Computed values

Ga$_{2}$Al$_{3}$P$_{5}$ in Imm2, Ga$_\text{Al}^{0}$ (site 1 of 2), 30-atom cell, from the pure elements by DFT (PBEsol) => formation energy 0.35 eV
TiO$_{2}$ in Pnma by PET-MAD-S 1.6 (machine-learned potential) => volume 15.9 Å³/atom [observed: TiO2 (P42/mnm): volume 10.41 Å³/atom (diffraction)]